| Formula | Space group | Case | Method | Result | measured |
|---|---|---|---|---|---|
| beta-Ti3Au | Pm-3n | (321) surface | DFT (r2SCAN) | work function φ 3.63 eV | - |
| Ca3Ga2N4 | C2/c, No. 15 | - | DFT (r2SCAN) | magnetic moment per atom 0.00 μB/atom | - |
| MnFe3In2 | Cmmm, No. 65 | - | DFT (r2SCAN) | largest local moment 3.50 Bohr magnetons; saturation magnetisation μ_0M_s 1.45 T; abs((N_↑ − N_↓)/(N_↑ + N_↓)) at E_F 36 %; E(lowest non-FM order) − E(FM) 26 meV per magnetic atom | - |
| Cd2AuAlS4 | Fmm2, No. 42 | - | DFT (r2SCAN) | E_b (hydrogenic acceptor) 214.5 meV; effective acceptor Bohr radius a_A 3.8 Å; hydrogenic donor ionization energy E_D 45.9 meV; a_B* of a hydrogen-like donor 16.7 Å; static relative permittivity ε_r screening a point charge 9.5 | - |
| CaLaMgTaO6 | Pc | (10-1) surface, against: GaAs | r2SCAN+rVV10 | ionization energy (IE) calculated with a semilocal XC functional 6.59 eV; χ (semilocal DFT) 1.89 eV | - |
| CuAu-I ordered InGaAs2 | P-4m2 | start: HSE06 | G₀W₀@HSE06 with spin-orbit coupling | classification margin from one-shot GW 0.88 eV; signed inversion gap at the G0W0 level (negative when bands are inverted) 0.88 eV | - |
| CuGaTeS | Cc, No. 9 | - | hybrid DFT (HSE06) | calculated minimum direct band gap 1.63 eV | - |
| La2Sn2O7 pyrochlore | - | - | an optimally tuned hybrid with spin-orbit coupling | calculated bandgap energy 5.03 eV | band gap = 4.3 eV (pyrochlore) |
| orthorhombic perovskite NaTaO3 | Pnma, No. 62 | - | DFT (r2SCAN) | ΔE_f -2.91 eV per atom | formation enthalpy = -1378 kJ/mol (orthorhombic perovskite, powder, 298 K, oxide melt solution calorimetry with thermochemical cycle) |
| Cr2Si2O7(111) slab | C2/m, No. 12 | - | DFT (r2SCAN) | surface formation energy 1.26 J m⁻² | - |
| Sr2NiTaO6 | I4/m, No. 87 | - | DFT (r2SCAN) | atomic volume 12.0 Å³/atom | - |
| Nb2OF8 | P2/c, No. 13 | - | hybrid DFT (HSE06) | calculated bandgap energy 6.38 eV | - |
| Cu16Hg7RuSi8Te24S8(100) slab | Cm, No. 8 | - | r2SCAN+rVV10 | surface formation energy 0.52 J m⁻² | - |
| Hg8Cd3RuTe12 | P1, No. 1 | - | r2SCANh | largest local moment 1.10 Bohr magnetons; saturation magnetisation μ_0M_s 0.02 T | - |
| Ga3TeS3 | I-43m, No. 217 | - | DFT (r2SCAN) | crystallographic density D_x 5.04 g/cm³; signed distance to the hull of all other phases (positive above) 238 meV/atom; E_coh 3.29 eV per atom; DOS(E_F) 0.25 per eV per atom | - |
| SrRh2As2 | I4/mmm | (116) surface | DFT (r2SCAN) | work function φ 3.48 eV | - |
| ordered Sn0.25Ge2.75N4 | Pm, No. 6 | - | r2SCANh | bandgap calculated with spin–orbit coupling (SOC) 3.29 eV; crystallographic density D_x 5.40 g/cm³ | - |
| orthorhombic CuNb2O6 | - | - | r2SCAN+U | G 68 GPa; Young's modulus of elasticity 175 GPa | - |
| Ag2CuSbTe4 | I-4, No. 82 | - | DFT (r2SCAN) | K_0 45 GPa | - |
| CuHg3Se4 | I-42m, No. 121 | - | r2SCAN+rVV10 | K_0 59 GPa | - |
| TaW3 | Fm-3m, No. 225 | - | DFT (r2SCAN) | G 128 GPa; Young's modulus of elasticity 335 GPa | - |
| Rh3Sn7(321) slab | Im-3m, No. 229 | - | DFT (r2SCAN) | surface formation energy 0.73 J m⁻² | - |
| Mg4InAl3Cr4S16 | P2/m, No. 10 | - | hybrid DFT (HSE06) | calculated bandgap energy 2.63 eV | - |
| Mg4RhAg3 | P4/mmm, No. 123 | - | DFT (r2SCAN) | atomic volume 17.1 Å³/atom | - |
| Co(211) slab | Im-3m, No. 229 | - | DFT (r2SCAN) | work function φ 4.39 eV | Co (phase not stated): work function = 5 eV (typical literature value) |
| Li6Mn2O7 | P-1 | - | DFT (r2SCAN) | largest local moment 2.42 Bohr magnetons; saturation magnetisation μ_0M_s 0.00 T; E(lowest non-FM order) − E(FM) -21 meV per magnetic atom | - |
| PtAl5 | I4/mcm, No. 140 | - | DFT (r2SCAN) | ΔE_f -0.45 eV per atom | - |
| L12 Ni3Pt | Pm-3m | - | DFT (r2SCAN) | minimum site-exchange energy of two unlike atoms 0.29 eV | - |
| AgAlO2 | P63/mmc | (10-10) surface | r2SCAN+rVV10 | χ (semilocal DFT) 3.92 eV; ionization energy (IE) calculated with a semilocal XC functional 5.83 eV | - |
| Mg16Hf7ZrO32 | C2/m | - | DFT (r2SCAN) | atomic volume 12.8 Å³/atom | - |
| Hf4Al3 | P6/mmm, No. 191 | - | DFT (r2SCAN) | K_0 123 GPa | - |
| Ag8Mg16Ga7AlTe32 | I-42m, No. 121 | - | HSEsol | bandgap calculated with spin–orbit coupling (SOC) 1.92 eV; crystallographic density D_x 4.83 g/cm³; signed distance to the hull of all other phases (positive above) 11 meV/atom | - |